Computed values

- orthorhombic magnesium zinc oxide MgZn2O3 [No. 71]: optB86b-vdW computed band gap 1.69 eV; vs measured: MgZn2O3 (alloy, P63mc): band gap = 3.99 eV (film, optical transmission)
- hexagonal sodium silver gold selenide Na2AgAuSe2 [No. 187]: WC density of states within about 0.2 eV of the Fermi level 0.039 states/eV per atom
- tetragonal CGe3Si4 [No. 115]: rev-vdW-DF2 density of states within about 0.2 eV of the Fermi level 0.052 states/eV per atom
- monoclinic Ag2Ga2S3Te [No. 5], -3% isotropic strain within the (001) plane: PBEsol+D3(BJ) computed band gap 0.90 eV
- NaCdPS4 [I-4]: DFT (PBEsol) elastic constant C13 21.59 GPa, elastic constant C33 27.58 GPa, elastic constant C44 1.52 GPa, Poisson's ratio (Hill average) 0.434, longitudinal speed of sound in a polycrystal 3.302 km/s, transverse speed of sound in a polycrystal 1.131 km/s
- trigonal Ba2H2S [No. 164]: DFT (PBEsol) volume 24.8 Å³/atom
- hexagonal nickel gallium oxide NiGaO3 [No. 194], -0.5% isotropic strain within the (11-20) plane: DFT (PBEsol) strain normal to the (11-20) plane 0.572 %
- rhombohedral calcium hafnium oxide CaHfO3 [No. 161]: HLE16 mean electronic relative permittivity 3.939, long-wavelength refractive index (mean over directions) 1.985, birefringence (extraordinary less ordinary index) -0.044
- rhombohedral Zr3Nb3Ir2 intermetallic [No. 155]: hybrid DFT (HSE06) (remark: doubtful: it includes the strain energy of another functional's geometry) energy of formation -0.49 eV/atom
- TlInZnSiTe4 [I222], +1.5% uniaxial strain along [100]: DFT (LDA) energy relative to the unstrained cell 1.099 meV/atom, uniaxial stress, positive in tension 0.909 GPa
- monoclinic AsCdFMgO4 [No. 15]: PBEsol+D3(BJ) (remark: doubtful: it includes the strain energy of another functional's geometry) energy of formation -1.98 eV/atom
- tetragonal ZrRhAl5 intermetallic [No. 123]: hybrid DFT (HSE06) (remark: without LO-TO splitting) top optical phonon 357 cm-1